{"formula": "Sn3S4Se2", "sg": "P-3m1, #164", "xc": "LDA", "hole mass (harmonic mean over directions) [m_e]": 0.601}
{"formula": "cubic BaZrO3", "sg": "Pm-3m, #221", "case": "+1.6% biaxial strain in the (110) plane", "experiment": "unstrained BaZrO3 (perovskite, Pm-3m): band gap 5.0 eV (powder, optical spectroscopy)", "xc": "GW (G0W0@PBE)", "calculated band gap [eV]": 4.31}
{"formula": "CdHfBr6", "sg": "R3", "xc": "PET-OMAD-S+D3(BJ) (machine-learned potential)", "lowest optical phonon at the zone centre (negative if imaginary) [cm⁻¹]": 40.42}
{"formula": "In3PAs2", "sg": "I-4m2, #119", "xc": "LDA", "bulk modulus [GPa]": 63}
{"formula": "Pb2ZrTiO6", "sg": "P4/mmm", "case": "at 1.5 GPa", "xc": "PBEsol", "change in volume [%]": -0.832}
{"formula": "HfZrNb2O8", "sg": "P-4m2, #115", "case": "-3% biaxial strain in the (001) plane", "xc": "PBE", "remark": "doubtful", "density of states within about 0.4 eV of the Fermi level [states/eV per atom]": 0.547}
{"formula": "InGaP2", "sg": "P-4m2", "case": "on the lattice of InGaAs2", "xc": "LDA", "shear modulus (Hill average) [GPa]": 38.35, "Young's modulus (Hill average) [GPa]": 89.57, "elastic constant C11 [GPa]": 100.3, "elastic constant C12 [GPa]": 7.36, "elastic constant C13 [GPa]": 26.18}
{"formula": "ZnO", "sg": "F-43m", "experiment": "ZnO (P63mc): volume 11.90 Å³/atom (298 K, diffraction)", "xc": "PBEsol", "volume [Å³ per atom]": 11.8}
{"formula": "Al2GeSiO7", "sg": "Cm, #8", "case": "-1.5% biaxial strain in the (001) plane", "xc": "LDA", "calculated smallest direct gap [eV]": 3.597}
{"formula": "γ-Si3N4", "xc": "r²SCAN+rVV10", "remark": "doubtful: it includes the strain energy of another functional's geometry", "energy relative to the P63/m structure [meV/atom]": 140.8}
{"formula": "Pb2HfRuO6", "sg": "P4/mmm, #123", "case": "at 9 GPa", "xc": "HSE06", "remark": "doubtful: the cells may be in different spin or electronic states, so their differences needn't come from the stated change", "largest spin moment on one atom [μB]": 1.115}
{"formula": "FeCoNi", "sg": "Amm2, #38", "xc": "PBE", "calculated band gap [eV]": 0.00}
{"formula": "Ge3Si5", "sg": "P3m1, #156", "case": "-1.5% biaxial strain in the (0001) plane, other dimensions held", "xc": "PBEsol", "remark": "without LO-TO splitting", "highest zone-center phonon [cm⁻¹]": 501}
{"formula": "Zr2Ti2VN5", "sg": "R3m, #160", "case": "+3% shear strain between [11-20] and [0001]", "xc": "PET-OMat-S (machine-learned potential)", "energy relative to the unstrained cell [meV/atom]": 4.881, "shear stress [GPa]": 5.008}
{"formula": "MgCoO2", "sg": "Pmc21, #26", "case": "-1.5% biaxial strain in the (001) plane", "xc": "rigid-ion Morse (force field)", "volume [Å³ per atom]": 11.9}
{"formula": "α-LiAlO2", "sg": "R-3m, #166", "case": "-1% biaxial strain in the (0001) plane", "experiment": "unstrained LiAlO2 (P41212): volume 10.52 Å³/atom (diffraction)", "xc": "PBE", "volume [Å³ per atom]": 8.1}
{"formula": "BaCuF4", "sg": "Cmc21, #36", "case": "-2% uniaxial strain along [100]", "xc": "PBEsol", "remark": "doubtful", "mean transverse strain [%]": 0.862}
{"formula": "CdZnHf2O6", "sg": "R3, #146", "xc": "r2SCAN", "remark": "doubtful", "hole mass (harmonic mean over directions) [m_e]": 1.510}
{"formula": "B2 AlPt", "xc": "SevenNet-l3i5 (machine-learned potential)", "volume [Å³ per atom]": 14.8}
{"formula": "TiSi", "sg": "Fm-3m, #225", "experiment": "TiSi (Pnma): Young's modulus 214.84 GPa", "xc": "MACE-MPA-0 (machine-learned potential)", "shear modulus (Hill average) [GPa]": 39.09, "Young's modulus (Hill average) [GPa]": 105.2, "elastic constant C11 [GPa]": 281.6, "elastic constant C12 [GPa]": 29.50, "elastic constant C44 [GPa]": 12.85, "Poisson's ratio (Hill average)": 0.346}
{"formula": "ScAlN2", "sg": "R-3m, #166", "case": "+2% biaxial strain in the (11-20) plane", "xc": "vdW-DF-cx", "volume [Å³ per atom]": 10.2}
{"formula": "cubic CsCdCl3", "case": "+3% biaxial strain in the (001) plane, other dimensions held", "xc": "PBEsol", "remark": "without LO-TO splitting", "highest zone-center phonon [cm⁻¹]": 225}
{"formula": "MoSSe", "case": "sheet", "xc": "HSEsol", "calculated band gap [eV]": 2.10}
{"formula": "rock-salt ZrC", "sg": "Fm-3m, #225", "experiment": "volume 12.98 Å³/atom (298 K, diffraction)", "xc": "PBE", "volume [Å³ per atom]": 13.0}